First-principles data

Within HSE06, Ga substituting for Sn (next to 3 Ag and 6 Lu) in LuAgSn [P31m] (1 in 9) is found to have an electronic density of states near the Fermi level (within about 0.4 eV) of 0.185 states/eV per atom.
Within TASK, the (110) BiGaPd$_{2}$Ti$_{2}$ surface [I-42d] (8.6 Å thick) is found to have a calculated direct gap E$_{g}$,dir of 0.155 eV.
Within HSE06+D3(BJ), a two-dimensional (2D) nanosheet of Pt$_{4}$S$_{2}$Se$_{3}$Te$_{3}$ [Cm] (1-layer slab) (remark: doubtful: this k-mesh is coarse for a metal) is found to have an ionization potential (IP) of 4.55 eV.
BaN3Cl [P21/m] was studied in PBEsol, where its 50th-percentile optical transition energy equals 7.829 eV.
AsNV$_{3}$ [Cmcm] was studied in r2SCAN, where its electronic density of states near the Fermi level (within about 0.2 eV) equals 0.781 states/eV per atom.
Within r2SCAN, the (101) surface of CrNi5 [P4/mmm] (9.5 Å film) (remark: doubtful) is found to have an electronic density of states near the Fermi level (within about 0.2 eV) of 1.041 states/eV per atom, an electron spin polarization in an energy window around E$_{F}$ of -44.68 % and a maximum atom-resolved spin moment of 2.878 μB.
Ba$_{3}$Pd$_{4}$SrTe$_{4}$ [C2] was studied in MACE-MPA-0 (machine-learned potential), where its formation enthalpy equals -1.19 eV per atom.
Al5PAsSb3 [Imm2] was studied in SG4, where its harmonic mean of the directional hole effective masses equals 0.210 m_0.
Within PET-OMat-S (machine-learned potential), Mo$_{2}$TaW [Immm] is found to have a V/N of 16.4 Å^3/atom.
Within PBEsol, Ca4Sb2N [I4/mmm] is found to have a formation enthalpy of -1.05 eV per atom.
Within optB88-vdW, IrO$_{6}$Sr$_{4}$ [R-3c] (remark: doubtful: it includes the strain energy of another functional's geometry) is found to have a formation enthalpy of -2.73 eV per atom.
Within PBEsol, a neutral K vacancy (4-fold site) in K3LiIrO4 [C2/c] (36-atom cell) is found to have a calculated widest band gap in the vicinity of the Fermi level of 0.227 eV and a calculated highest occupied to lowest unoccupied eigenvalue gap of 0.000 eV.
Within PBEsol, the (100) Cr$_{5}$V surface [Cmmm] (12.0 Å thick) is found to have an electronic density of states near the Fermi level (within about 0.2 eV) of 0.786 states/eV per atom.
Within PBEsol, BeTe$_{2}$Zn [Cm] is found to have a V/N of 25.0 Å^3/atom.
Within PBEsol, BaCu$_{2}$GaS$_{4}$ [I-42m] is found to have a lowest q = 0 optical phonon frequency ν$_{opt}$ (minus sign if imaginary) of 63.02 1/cm.
Within HSE06, the (100) LaMgPd$_{2}$Zn surface [I-4m2] (6.0 Å thick) is found to have a calculated energy gap of 0.00 eV.
Within PBEsol+DMFT, the (100) AuPd$_{2}$Zr surface [I4/mmm] (6.0 Å thick) is found to have a largest long-lived d-shell local moment in the paramagnetic state of 0.012 μB, a largest instantaneous d-shell magnetic moment of 0.739 μB and a quasiparticle mass enhancement of 1.009.
the (010) Bi$_{4}$S$_{5}$Se surface [C2/m] (6.1 Å thick) was studied in r2SCAN, where its surface energy per unit area equals 0.33 J/m2.
The neutral point defect Rh$_\text{W}$ in Mg$_{3}$Rh$_{4}$W [I4/mmm] (32-site supercell, all Δμ = 0 relative to the elemental phases) was studied in PET-OMAD-S (machine-learned potential), where its defect formation enthalpy ΔH$_{f}$ equals 1.03 eV.
the (100) BeCd$_{3}$S$_{4}$ surface [I-42m] (5.6 Å thick) was studied in r2SCAN+rVV10, where its ionization potential (IP) equals 5.97 eV.
Within PBEsol, the point defect Bi$_\text{W}$ in Cr$_{2}$VW [P4/mmm] (1 in every 8 substituted) is found to have an electronic density of states near the Fermi level (within about 0.4 eV) of 0.749 states/eV per atom.
Within GAM, Mo substituting for Pd in Pd2B [Pnnm] (1 in 16) (remark: doubtful: it includes the strain energy of another functional's geometry) is found to have an energy of substitution of 1.79 eV.
Within r2SCAN, the (10-11) AlBa$_{2}$Pt$_{2}$ surface [R-3m] (15.0 Å thick) (remark: doubtful: the cells may differ in a second way, such as a distortion that only some of them made, so their differences needn't come from the stated change) is found to have a surface energy per unit area of 0.79 J/m2.
Within HSE06, the point defect Al$_\text{Ni}$ in NiOTe [P4/nmm] (1 in every 8 substituted) is found to have a maximum atom-resolved spin moment of 1.575 μB.
Within r2SCAN+D4, the neutral point defect V$_\text{O}$ (6-fold site) in a sheet of Cd$_{2}$H$_{2}$O$_{3}$ (28-atom supercell) is found to have an ionization potential (IP) of 2.17 eV.
Within PBEsol, AlGaMn [P4$_{2}$/mmc] is found to have an electronic density of states near the Fermi level (within about 0.4 eV) of 0.567 states/eV per atom, an electron spin polarization in an energy window around E$_{F}$ of 3.20 % and a maximum atom-resolved spin moment of 1.350 μB.
the (100) Co$_{3}$GeNiSi surface [Pmn2$_{1}$] (5.5 Å thick) was studied in PBEsol, where its magnetization M equals 0.40 μB/atom.
Within LDA, the (0001) Te surface [P3$_{1}$21] (6.0 Å thick) is found to have a CBM depth below vacuum of 5.05 eV. In experiments on Te (P3121), the electron affinity is 4.44 eV (298 K).
The point defect Ga$_\text{Fe}$ in FeIrO$_{4}$ [I4$_{1}$md] (1 in every 4 substituted) was studied in MGGAC (remark: doubtful), where its electronic density of states near the Fermi level (within about 0.4 eV) equals 0.347 states/eV per atom, its electron spin polarization in an energy window around E$_{F}$ equals 1.88 %, its total spin magnetic moment of the cell equals 3.726 μB and its maximum atom-resolved spin moment equals 4.016 μB.
tetragonal BiBrO [P4/nmm] was studied in rev-vdW-DF2, where its V/N equals 21.2 Å^3/atom. In the lab, BiBrO (P4/nmm) shows a volume of 20.64 Å³/atom (diffraction).
The (101) surface of Al8Si [I4/mmm] (7.2 Å film) was studied in HSE12 (remark: doubtful: it includes the strain energy of another functional's geometry), where its surface energy per unit area equals 1.03 J/m2.
Within PBEsol, Pd13Pt2Au18 [C2] (far pair) is found to have a d$_{min}$(Pt–Pt) of 5.375 angstrom.